Task: estimate the HISS result for Ca2YO3 [P-3m1, No. 164].
Answer: volume per atom 13.6 Å^3/atom

Q: What does SevenNet-0 (machine-learned potential) give for Pb2ScBiO6 [Fm-3m, No. 225]?
A: The volume per atom is 14.6 Å^3/atom.

Task: estimate the HSE06 result for NiZnAs [F-43m, No. 216].
Answer: volume per atom 14.8 Å^3/atom

Task: estimate the PBEsol result for Sr2Zn4Ga3Sn [P-4m2, No. 115] (P = 6 GPa).
Answer: volume per atom 18.9 Å^3/atom

Q: What does r²SCAN give for PtNi2Ge4 [R-3m, No. 166] (+1.2% equibiaxial strain in (0001))?
A: The volume per atom is 15.5 Å^3/atom.

Q: What does r²SCAN give for Ca2CdSb2 [Cmc21]?
A: The volume per atom is 30.1 Å^3/atom.
When Ca2CdSb2 (Pnma) is measured, the volume is 29.25 Å³/atom (120 K, diffraction).

Q: What does PBEsol give for CaCd5Se6 [C2/m, No. 12]?
A: The volume per atom is 22.8 Å^3/atom.

Q: What does PBEsol give for Cd6SiO8 [Fm-3m, No. 225] (P = 2 GPa)?
A: The volume per atom is 12.9 Å^3/atom.

Task: estimate the SevenNet-l3i5 (machine-learned potential) result for Ir3Rh5 [P4/mmm, No. 123].
Answer: volume per atom 14.4 Å^3/atom

Q: What does PBEsol give for Cd6S2SeTe3 [Cm] (+2% biaxial strain in the (001) plane)?
A: The volume per atom is 30.3 Å^3/atom.

Task: estimate the PBEsol result for CsNaMgPb [Ama2, No. 40] (uniaxial strain ∥ [001]: -0.75%).
Answer: volume per atom 39.6 Å^3/atom

Task: estimate the SevenNet-0 (machine-learned potential) result for Co7LiCu4 [Pmm2, No. 25].
Answer: volume per atom 11.2 Å^3/atom

Task: estimate the PET-OMat-S (machine-learned potential) result for NdCuSi [P4/nmm, No. 129].
Answer: volume per atom 19.9 Å^3/atom
When NdCuSi (P63/mmc) is measured, the volume is 20.01 Å³/atom (diffraction).

Task: estimate the PBEsol result for V3Fe4 [I4/mmm] (+2% biaxial strain in the (001) plane) (remark: doubtful).
Answer: volume per atom 11.9 Å^3/atom

Task: estimate the PET-OMAD-S (machine-learned potential) result for ZrTi2N3 [I4/mmm, No. 139] (uniaxial strain ∥ [110]: -2.25%).
Answer: volume per atom 10.1 Å^3/atom

Task: estimate the MACE-MPA-0 (machine-learned potential) result for IrCo5Ni [Cmmm, No. 65] (+3% equibiaxial strain in (100)).
Answer: volume per atom 11.8 Å^3/atom

Q: What does PBEsol give for Ti2MoGe2Si4 [C222, No. 21] (+0.75% equibiaxial strain in (100))?
A: The volume per atom is 14.3 Å^3/atom.

Q: What does PET-OMat-S (machine-learned potential) give for Sn3P4 [P-43m, No. 215]?
A: The volume per atom is 25.8 Å^3/atom.

Q: What does PBEsol give for Fe5Co2Pt2Ni [P4mm, No. 99] (+2.4% equibiaxial strain in (100))?
A: The volume per atom is 12.3 Å^3/atom.

Q: What does PET-OMat-S (machine-learned potential) give for Mn3Co4Ga [P4/mmm, No. 123]?
A: The volume per atom is 11.6 Å^3/atom.

Q: What does PBEsol give for ZrRuCo4 [F-43m, No. 216] (+2% equibiaxial strain in (001))?
A: The volume per atom is 12.7 Å^3/atom.

Task: estimate the HSE06 result for Pt2CoPdNi4Si4 [Amm2, No. 38].
Answer: volume per atom 12.1 Å^3/atom

Q: What does LDA give for Cu2HgSnS4 [I-42m] (at 8 GPa)?
A: The volume per atom is 18.7 Å^3/atom.

Q: What does r²SCAN give for Ba3CaTa4Ir4 [I4mm, No. 107] (uniaxial strain ∥ [100]: +1.6%)?
A: The volume per atom is 26.8 Å^3/atom.